| Formula | Symmetry | measured | Theory | Cell volume per atom [Å^3/atom] |
|---|---|---|---|---|
| RbBe₂F₅ | P321 | RbBe2F5 (P1): volume 14.31 Å³/atom (diffraction) | DFT-r2SCAN | 14 |